According to DFT-LDA, β′-TaRu has a density of states N(E) averaged over approximately EF ± 0.2 eV of 0.991 states/eV per atom and a mean Fermi speed of 4.958 10⁵ m/s.
At the GGA-PBEsol level, FePtPd2 [Fm-3m] shows a density of 13.37 g/cm³, an average nearest-neighbour interatomic distance of 2.654 Å, a lattice parameter a of 6.130 Å and an avg. NN distance at the Pt site (8 neighbors) of 2.654 Å.
According to PET-MAD-S 1.6 (machine-learned potential), a sheet of Ge2CO2 (-1.5% biaxial strain in its plane) has a lowest optical-branch frequency at the BZ center (negative for an imaginary mode) of 172.1 cm-1.
At the GGA-PBEsol level, PtNiGeSi [Pmc2₁] (+0.75% [001]/[100] shear strain) shows an average nearest-neighbour interatomic distance of 2.340 Å, a shortest Pt nearest-neighbour distance of 2.357 Å and a longest Pt bond length in the first coordination shell of 2.853 Å.
At the GGA-PBE level, ZrGeSi2O8 [C2] (remark: doubtful: it includes the strain energy of another functional's geometry) shows an enthalpy of formation of -2.6 eV per atom.
According to HSEsol, Al₈As₅Sb₃ [Cm] has a calculated smallest valence-to-conduction band gap at the same k-point of 1.340 eV.
At the GGA-PBEsol level, tetragonal BaTiO3 [P4mm] (+3% biaxial strain in the (100) plane, other dimensions held) shows a half-trace of the in-plane stress tensor (compression negative) of 7.421 GPa.
According to PET-MAD-S 1.6 (machine-learned potential), Sc₃GaN₄ [I4/mmm] has a C44 of 160.7 GPa, a Poisson's ratio from the Hill-averaged bulk and shear moduli of 0.207, a polycrystalline longitudinal elastic wave velocity vl of 8.933 km/s, a transverse wave speed cT in a polycrystalline solid of 5.431 km/s and a Debye temperature (elastic) of 805.0 K.
At the GGA-PBEsol level, Si₂GeN₄ [P2₁/m] ((100) biaxial strain, ε = -2.4%) shows an atomic volume of 11 Å^3/atom.
According to GGA-PBE, GdCo₄B₄ [P4₂/nmc] (+2.4% [110] uniaxial strain, lateral dimensions fixed) has a density of states N(E) averaged over approximately EF ± 0.4 eV of 0.639 states/eV per atom, a spin polarisation near the Fermi level of -0.55 %, a largest atomic spin magnetic moment of 6.766 Bohr magnetons, an elastic strain energy of 7.088 meV per atom and a σ (uniaxial, tension positive) of 9.357 GPa.
At the GGA-PBE level, beta-NiMn (remark: without LO-TO splitting) shows a maximum zone-center phonon frequency (no LO-TO splitting) of 241 cm-1.
Experiment gives Cu2S (monoclinic low chalcocite, P21/c) a smallest direct gap of 1.47 eV (nanostructure, film, UV-visible reflectance). According to GGA-PBEsol, Cu2S [P43212] (-0.5% uniaxial strain along [110]) has a calculated smallest valence-to-conduction band gap at the same k-point of 0.951 eV.
At the r²SCAN level, rock-salt potassium fluoride (at p = 10 GPa) (remark: doubtful) shows a harmonic average of the effective mass of holes over crystal directions of 2.649 mₑ.
At the HSE level, Y₃AlN₄ [R-3m] (same cell size and shape as Y₃ScN₄) shows a calculated bandgap energy of 1.5 eV.
At the PBE0 level, La₂YAl₃O₉ [P-3m1] shows a calculated smallest valence-to-conduction band gap at the same k-point of 5.752 eV.
At the GGA-PBEsol level, Cu₆FeGeS₈ [F-43m] (at p = 10 GPa) shows a density of states N(E) averaged over approximately EF ± 0.4 eV of 0.505 states/eV per atom and a spin polarisation near the Fermi level of 3.40 %.